| Crystal | Space group | System | Method | Remark | Result | experiment |
|---|---|---|---|---|---|---|
| RuNiGeSi | Pm | - | SevenNet-0 (machine-learned potential) | - | bulk elastic modulus 166 GPa | - |
| cristobalite-type BAsO4 | - | - | GW (G0W0@PBE) | - | calculated smallest valence-to-conduction band gap at the same k-point 7.587 eV | - |
| Ir2GeSi | No. 11 | - | GGA-PBE | - | D(E) averaged from about 0.2 eV below to about 0.2 eV above E_F 0.508 states/eV per atom | - |
| antifluorite Be2Si | - | -0.5% biaxial strain in the (001) plane | PW91 | - | calculated E_g 0.00 eV | - |
| HfCl3 | No. 12 | - | PET-OMAD-S (machine-learned potential) | doubtful: it includes the strain energy of another functional's geometry | ΔE relative to P-31m -3.31 meV/atom | - |
| K3Cl2Br | I4/mmm | - | PBE+D3(BJ) | - | V/N 32.7 A^3/atom | - |
| Sn2Si4C3Ge3 | No. 156 | at 1 GPa | rev-vdW-DF2 | - | V/N 16.4 A^3/atom | - |
| MoMn | No. 166 | - | GGA-PBE | not the ground state | unit-cell edge length a 2.774 Å; lattice parameter c 12.64 Å; mass density 8.920 g/cm3; average distance from each atom to its closest neighbor 2.647 Å | - |
| HfSnS2Se2 | No. 156 | - | optB88-vdW | - | E_form -1.01 eV per atom | - |
| LaLuZr2O7 | No. 74 | - | GGA-PBEsol | - | unit-cell edge length a 7.450 Å; b-axis lattice constant 7.457 Å; lattice parameter c 10.57 Å; mass density 6.883 g/cm3; average distance from each atom to its closest neighbor 2.128 Å | - |
| AgCuAl2 | No. 25 | +3% uniaxial strain along [001] | r²SCAN | - | longest Ag–X distance (X = first-shell neighbor) 2.928 Å; mean transverse strain ε_trans -0.910 % | - |
| Sn2CSi5 | Cmm2 | - | r²SCAN | - | E_form 0.35 eV per atom | - |
| Fe3Ni5Zn2 | No. 123 | - | GGA-PBE | - | D(E) averaged from about 0.2 eV below to about 0.2 eV above E_F 0.601 states/eV per atom; spin polarization near the Fermi level -38.43 %; maximum spin magnetic moment on a single atom 2.685 μB | - |
| PtAu | No. 123 | +1% biaxial strain in the (110) plane, other dimensions held | GGA-PBEsol | - | average distance from each atom to its closest neighbor 2.826 Å; shortest bond length from Au to its first coordination sphere 2.826 Å; longest Au–X distance (X = first-shell neighbor) 2.860 Å | - |
| B20 FeSi | - | +2.4% uniaxial strain along [001], other dimensions held | CHGNet 0.3.0 (machine-learned potential) | without LO-TO splitting | top zone-centre optical mode 234 cm-1 | unstrained FeSi (cubic B20, P213): highest zone-centre phonon 454 cm⁻¹ (single crystal, 4 K, far-infrared reflectivity) |
| AgCuSn | No. 139 | +1% uniaxial strain along [110] | r²SCAN | - | D(E) averaged from about 0.2 eV below to about 0.2 eV above E_F 0.309 states/eV per atom; elastic strain energy 0.531 meV/atom; uniaxial stress (+ tensile, − compressive) 0.710 GPa | - |
| SrZrO3 | Cm | on the lattice of CaZrO3 | GGA-PBE | doubtful | directional harmonic mean hole mass ⟨1/m_h*⟩⁻¹ 3.470 m₀ | - |
| HfVSe4 | P21/c | - | r²SCAN | - | D(E) averaged from about 0.4 eV below to about 0.4 eV above E_F 0.401 states/eV per atom; spin polarization near the Fermi level 73.76 %; maximum spin magnetic moment on a single atom 1.525 μB | - |
| PbHgS2 | No. 156 | on the lattice of PbCdS2 | GGA-PBE | - | average distance from each atom to its closest neighbor 2.645 Å; mean distance d_avg of the 4 nearest atoms from the Hg site 2.591 Å | - |
| LuScO3 | No. 140 | - | r²SCAN | doubtful | directional harmonic mean hole mass ⟨1/m_h*⟩⁻¹ 1.027 m₀ | - |
| MoPtSe2Te2 | No. 156 | - | DFT-LDA | doubtful | D(E) averaged from about 0.2 eV below to about 0.2 eV above E_F 0.345 states/eV per atom | - |
| Ba2ZnWO6 | Fm-3m | +1.2% uniaxial strain along [110] | WC | - | directional harmonic mean hole mass ⟨1/m_h*⟩⁻¹ 1.570 m₀; elastic strain energy 1.050 meV/atom; uniaxial stress (+ tensile, − compressive) 2.096 GPa | - |
| Y2CO | No. 166 | - | MACE-MPA-0 (machine-learned potential) | - | bulk elastic modulus 123 GPa | - |
| TiS2 | No. 164 | +1.5% biaxial strain in the (0001) plane, other dimensions held | PBE+D3(BJ) | - | mean carrier speed at the Fermi energy 2.972 10⁵ m/s; elastic strain energy 3.741 meV/atom; half-trace of the in-plane stress tensor (compression negative) 2.498 GPa | - |
| CaAl2HfO6 | Imm2 | -1.2% uniaxial strain along [100] | GGA-PBEsol | - | calculated E_g 4.18 eV | - |
| Os4GeSi3 | No. 146 | - | GGA-PBEsol | - | V/N 13.7 A^3/atom | - |
| KNi4In2 | No. 140 | - | GGA-PBE | - | V/N 18.1 A^3/atom | - |
| Y2Li2MgSn | No. 187 | - | PET-OMat-S (machine-learned potential) | - | bulk elastic modulus 40 GPa | - |
| HfN | P63/mmc | - | GGA-PBEsol | - | V/N 11.3 A^3/atom | HfN (Fm-3m): volume 11.53 Å³/atom (diffraction) |
| ZrSi4GeN8 | I-4 | - | GGA-PBE | - | calculated E_g 2.28 eV | - |
| Ta3AlC2 MAX phase | - | -2% biaxial strain in the (0001) plane | GGA-PBE | - | lattice strain perpendicular to the (0001) planes 1.285 % | - |
| Sc4Al3Ru | No. 229 | - | r²SCAN | - | bulk elastic modulus 100 GPa | - |